DFT (r2SCAN) gives Cu3P in P-3m1 an atomic volume of 12.4 Å³/atom. Experiment gives it a volume of 13.03 Å³/atom (diffraction). DFT (r2SCAN) gives Mn2FeSn3 in Cmmm an atomic volume of 19.3 Å³/atom. DFT (r2SCAN) predicts that AlMnOs in P-1 has an atomic volume of 13.6 Å³/atom. DFT (r2SCAN) gives Li4Ag2F11 in Amm2 an atomic volume of 12.0 Å³/atom.